Simulation summary

According to optPBE-vdW, Cs$_{3}$AuI$_{2}$ (No. 71) has a cell volume per atom of 56.0 Å³ per atom.
At the optPBE-vdW level, ScZnSn (No. 63) shows a cell volume per atom of 20.4 Å³ per atom.
According to DFT-HSE06, SrAsH (No. 11) (+0.8% biaxial strain in the (010) plane) has a cell volume per atom of 22.6 Å³ per atom.
According to LAK, Heusler HfNi$_{2}$Al (No. 225) has a cell volume per atom of 14.2 Å³ per atom.
Measurements on unstrained ZrB2 (P6/mmm) find a volume of 10.18 Å³/atom (diffraction). At the DFT-HSE06 level, AlB2-type ZrB2 (P6/mmm) (+0.5% biaxial strain in the (10-10) plane) shows a cell volume per atom of 10.2 Å³ per atom.
At the SevenNet-0 (machine-learned potential) level, Ti$_{2}$Pt$_{2}$Ni$_{2}$InAl (No. 115) (-1% uniaxial strain along [001]) shows a cell volume per atom of 15.0 Å³ per atom.
According to LAK, Y$_{2}$PtAu (No. 225) has a cell volume per atom of 23.0 Å³ per atom.
At the optB86b-vdW level, IrPd (No. 123) shows a cell volume per atom of 14.6 Å³ per atom.
At the DFT-PBEsol level, La2RuCu3 (R-3m) shows a cell volume per atom of 17.4 Å³ per atom.
At the SevenNet-0 (machine-learned potential) level, KHI2 (I4/mcm) shows a cell volume per atom of 38.9 Å³ per atom.
In the lab, AlAs (F-43m) shows a volume of 22.67 Å³/atom (diffraction). According to MACE-MPA-0 (machine-learned potential), zinc-blende AlAs (F-43m) has a cell volume per atom of 23.4 Å³ per atom.
At the optB86b-vdW level, Te4AsP3Se2 (Cm) shows a cell volume per atom of 24.9 Å³ per atom.
Experimentally, Rh2CuSn (Fm-3m) has a volume of 14.51 Å³/atom (diffraction). At the DFT-PBEsol level, L21 Rh$_{2}$CuSn shows a cell volume per atom of 14.4 Å³ per atom.
At the PBE0 level, AgCuAl$_{2}$Te$_{4}$ (No. 121) shows a cell volume per atom of 29.1 Å³ per atom.
According to r2SCAN+rVV10, In$_{4}$Al$_{3}$P$_{2}$Sb$_{5}$ (No. 160) has a cell volume per atom of 29.6 Å³ per atom.
At the PET-OMat-S+D3(BJ) (machine-learned potential) level, MgB$_{2}$SeS$_{3}$ (No. 8) (+0.75% biaxial strain in the (100) plane) shows a cell volume per atom of 17.4 Å³ per atom.
At the SevenNet-0 (machine-learned potential) level, erbium oxyfluoride (No. 129) shows a cell volume per atom of 11.6 Å³ per atom.
According to mBEEF, FeIr$_{3}$ (No. 69) (remark: doubtful) has a cell volume per atom of 13.2 Å³ per atom.
According to DFT-r2SCAN, SrMgAl$_{4}$ (No. 191) has a cell volume per atom of 22.4 Å³ per atom.
At the OFR2 level, InGa$_{3}$Al$_{2}$As$_{6}$ (No. 156) shows a cell volume per atom of 23.4 Å³ per atom.
At the rVV10 level, Ga4TeSe2S (Cm) shows a cell volume per atom of 26.4 Å³ per atom.
According to DFT-r2SCAN, Ca$_{2}$PbTe$_{3}$ (No. 164) has a cell volume per atom of 33.5 Å³ per atom.
At the r2SCAN+rVV10 level, LaPdCuGa (No. 160) shows a cell volume per atom of 20.0 Å³ per atom.
At the HISS level, TaMoSiC$_{3}$ (No. 156) shows a cell volume per atom of 12.1 Å³ per atom.
At the DFT-PBEsol level, Ti$_{2}$CSi (No. 194) (+1.5% biaxial strain in the (0001) plane) shows a cell volume per atom of 12.8 Å³ per atom.
At the DFT-r2SCAN level, InGaBP$_{3}$ (No. 44) shows a cell volume per atom of 18.7 Å³ per atom.
According to PET-OMat-S (machine-learned potential), NaGaAs (No. 12) has a cell volume per atom of 24.0 Å³ per atom.
According to DFT-r2SCAN, MgScCuSn (F-43m) has a cell volume per atom of 19.2 Å³ per atom.
In the lab, BiVO4 (Pbcn) shows a volume of 13.51 Å³/atom (diffraction). According to r2SCAN+rVV10, tetragonal scheelite BiVO4 (I41/a) has a cell volume per atom of 12.6 Å³ per atom.
Experimentally, unstrained WAlO4 (C2/m) has a volume of 9.78 Å³/atom (diffraction). According to r2SCAN-L, WAlO$_{4}$ (No. 65) (-1% biaxial strain in the (001) plane) has a cell volume per atom of 9.9 Å³ per atom.
At the OFR2 level, AgCu$_{2}$I$_{4}$ (No. 82) shows a cell volume per atom of 30.8 Å³ per atom.
According to DFT-r2SCAN, Sr$_{2}$HgO$_{2}$Cl$_{2}$ (No. 12) has a cell volume per atom of 22.1 Å³ per atom.